First-principles data

At the DFT-LDA level, YMnSi (space group P4/nmm) shows a DOS within ~0.2 eV of EF of 0.774 states/eV per atom, a spin polarisation of the electronic states near the Fermi level of -38.10 % and a maximum spin magnetic moment on a single atom of 2.354 μB. At the hybrid DFT (HSE06) level, TaIrGe (tantalum iridium germanide) (space group #189) shows a DOS within ~0.2 eV of EF of 0.581 states/eV per atom. At the DFT (r2SCAN) level, HfZr3O8 (space group P1) shows a ρ_calc of 7.088 g cm⁻³, a mean nearest-neighbour (NN) spacing of 2.066 Å, a lattice parameter a of 5.062 Å, a b of 5.089 Å, a cell parameter along the c axis of 5.276 Å and an average bond length from Hf to its 7 closest atoms of 2.150 Å. According to PET-MAD-S 1.6+D3(BJ) (machine-learned potential), HgGaBr₄ (mercury gallium bromide) (space group #2) (under 1.5 GPa) has a lowest zone-center optical phonon frequency (negative if imaginary) of 25.68 1/cm. At the DFT (PBEsol) level, MgGa₂Se₄ (magnesium gallium selenide) (space group #121) (remark: doubtful) shows a static dielectric constant of 10. According to PET-OMAD-S (machine-learned potential), Pt₄AsP₆N (space group #1) has a V/N of 15 A^3/atom. According to rVV10, NbPtMo₂S₈ (niobium platinum molybdenum sulfide) (space group #187) (remark: without LO-TO splitting) has an ω_max(Γ) of 421 1/cm. In experiments on unstrained ZnS (4H, P63mc), the band gap is 3.85 eV. At the hybrid DFT (HSE06) level, 4H-ZnS (under uniaxial strain of +1.6% in the [0001] direction, other dimensions fixed) shows a calculated smallest valence-to-conduction band gap at the same k-point of 3.319 eV. At the DFT (r2SCAN) level, KRhSe2 (space group R3m) shows a formation energy per atom of -0.9 eV per atom. At the revTPSS level, Cd₂MgTe₃ (cadmium magnesium telluride) (space group #44) shows a calculated bandgap of 1.5 eV. According to B3PW91, PbBi₂TiO₆ (lead bismuth titanium oxide) (space group #146) (same cell size and shape as PbBi₂ZrO₆) has a calculated bandgap of 3.7 eV. Measurements on CaO (Fm-3m) find a static permittivity of 12 (NaCl type). According to DFT (PBEsol), CaO (calcium oxide) has a static dielectric constant of 16. Experiment gives ZnIn2S4 (R3m) an optical gap of 2.99 eV (from a fit that assumes a direct allowed transition, at 91 K, by optical absorption, on a single crystal). At the r2SCAN+D3(BJ)-ATM level, rhombohedral ZnIn₂S₄ (ε_biax = +1% in the (0001) plane) shows a calculated bandgap of 0.6 eV. At the PBEsol+SOC level, intermetallic TaVPt₂ (space group #69) shows a DOS within ~0.4 eV of EF of 0.771 states/eV per atom. Measurements on unstrained Si (Ia-3) find a volume of 18.26 Å³/atom (diffraction). According to PET-MAD-S 1.6 (machine-learned potential), Si (space group Ia-3) (+1% biaxial strain in the (111) plane) has a V/N of 19 A^3/atom. According to DFT (r2SCAN), ordered In₀.₅Al₀.₂₅Ga₀.₂₅P₀.₇₅As₀.₂₅ (space group #8) (ε_biax = +0.5% in the (010) plane) has a static dielectric constant of 12. At the DFT (PBEsol) level, intermetallic ZrNb₂Mo (space group #123) (remark: without LO-TO splitting) shows an ω_max(Γ) of 237 1/cm. At the DFT (PBEsol) level, CuAu₂BiSe₄ (copper gold bismuth selenide) (space group #121) (remark: doubtful: the cell and its end members may not have kept one structure) shows a mixing energy relative to Cu₃BiSe₄ and Au₃BiSe₄ in the I4̄2m structure of 1.033 meV/atom. According to r2SCAN+SOC, YLi₅F₈ (yttrium lithium fluoride) (space group #119) (remark: doubtful) has a hole effective mass (harmonic mean over directions) of 3.890 m0. According to hybrid DFT (HSE06), LiYPtSn (space group F-43m) has a calculated bandgap of 1.0 eV. At the hybrid DFT (HSE06) level, NbAl4 (space group R-3m) (remark: without LO-TO splitting) shows an ω_max(Γ) of 360 1/cm. According to r2SCAN+D3(BJ)-ATM, ordered In₀.₂₅Ga₀.₅Al₀.₂₅As (space group #25) (under biaxial strain of +2.4% in the (100) plane, other dimensions fixed) has a strain energy per atom of 14.22 meV/atom and a half-trace of the in-plane stress tensor (compression negative) of 3.772 GPa. According to DFT-LDA, Ba₂CaTe₃ (barium calcium telluride) (space group #164) has a C13 of 29.05 GPa, a C33 of 57.06 GPa, a C44 of 31.18 GPa, a ν_VRH of 0.267, a longitudinal wave velocity of the polycrystalline aggregate of 3.542 km/s and a vt (polycrystal) of 1.997 km/s. According to vdW-DF2, SnPb3Ge4Si4 (space group P1) has a DOS within ~0.4 eV of EF of 0.113 states/eV per atom. According to r2SCAN+D3(BJ), CaTaN2 (space group R-3m) has a V/N of 12 A^3/atom. According to hybrid DFT (HSE06), Mg6SO3Se2 (space group P1) (+3% biaxial strain in the (100) plane, other dimensions held) has a calculated bandgap of 2.5 eV. According to optB86b-vdW, antiperovskite Co₃CuN (remark: without LO-TO splitting) has an ω_max(Γ) of 625 1/cm. At the rSCAN level, ZnAg3 (space group Pm-3m) shows a calculated bandgap of 0.0 eV. According to DFT (r2SCAN), Zr2PdIrCu2In2 (space group P-4m2) has a DOS within ~0.2 eV of EF of 0.510 states/eV per atom. At the hybrid DFT (HSE06) level, intermetallic ZrRuZn₂ (space group #123) shows a DOS within ~0.2 eV of EF of 0.461 states/eV per atom and an average Fermi velocity of 5.462 10⁵ m/s. According to HSE06+D3(BJ), ordered InSi₀.₅Ge₀.₅S₃ (space group #8) has a calculated bandgap of 2.0 eV. According to SevenNet-0 (machine-learned potential), NbCoGe (space group F-43m) has a V/N of 16 A^3/atom.